La₃Mg₇In₄ (C2/m, #12) was studied in r²SCAN+rVV10, where its modulus of elasticity in shear equals 31 GPa and its Young's modulus E equals 76 GPa.

Within r²SCAN+rVV10, NaInTe₂ (I4̄2d, #122) is found to have a mean atomic volume of 37.2 Å³ per atom. In experiments on NaInTe2 (I4/mcm), the volume is 31.53 Å³/atom (diffraction).

The (102) face of Ag₂CuSbTe₄ (I4̄2m, #121) was studied in r²SCAN+rVV10, where its workfunction equals 5.26 eV.

TcAl₂ (Immm, #71) was studied in DFT-r2SCAN, where its mean atomic volume equals 14.3 Å³ per atom.

The (010) face of CsPrCdTe₃ (Cmcm, #63) was studied in r²SCAN+rVV10 (remark: 4f levels left out), where its χ (semilocal DFT) equals 1.46 eV and its VBM depth below vacuum (semi-local functional) equals 3.07 eV.

Within r²SCAN+rVV10, Sr₂Ga₂O₅ (Ima2, #46) is found to have an E_f of -2.64 eV/atom.

Cu₂GeO₃ (Cc, #9) was studied in DFT-r2SCAN, where its mean atomic volume equals 12.4 Å³ per atom.

Within the study of a defect (r²SCAN, against HSE06's band edges), the Co(Fe) defect in half-Heusler niobium iron antimonide is found to have a defect formation energy for a midgap Fermi level, minimized over the allowed atomic chemical potentials of -0.31 eV.

Ni3PtGe4 (P21/m) was studied in DFT-r2SCAN, where its magnetic moment per atom equals 0.00 Bohr magnetons per atom.

The Va(O)⁰ defect in weberite-type La₃TaO₇ (O-rich) was studied in DFT-HSE06, where its formation enthalpy equals 6.35 eV.

Within HSE06+D3, chalcopyrite-type copper indium ditelluride is found to have a mean atomic volume of 29.0 Å³ per atom. In experiments on it, the volume is 29.33 Å³/atom (diffraction).

Within r²SCAN+rVV10, the (213) surface of Sc5Ga3 (I4/mcm) is found to have a surface energy per unit area of 1.54 J/m².

The (0001) surface of Y2Ni15Cu2 (R-3m) was studied in DFT-r2SCAN, where its surface energy per unit area equals 2.09 J/m².

Within a fit to the RPA's screening (on r²SCAN's bands), Cd(C₄H₄N₂)(SCN)₂ (C2/m, #12) is found to have an inverse screening length μ of 1.28 Å⁻¹.

The (10-10) surface of CuCoO2 (P63/mmc) (no spin) was studied in r²SCAN+U+rVV10, where its surface energy per unit area equals 1.67 J/m².

W₁₈Se₃₅S (P3m1, #156) was studied in r²SCAN+rVV10, where its modulus of elasticity in shear equals 38 GPa and its Young's modulus E equals 92 GPa.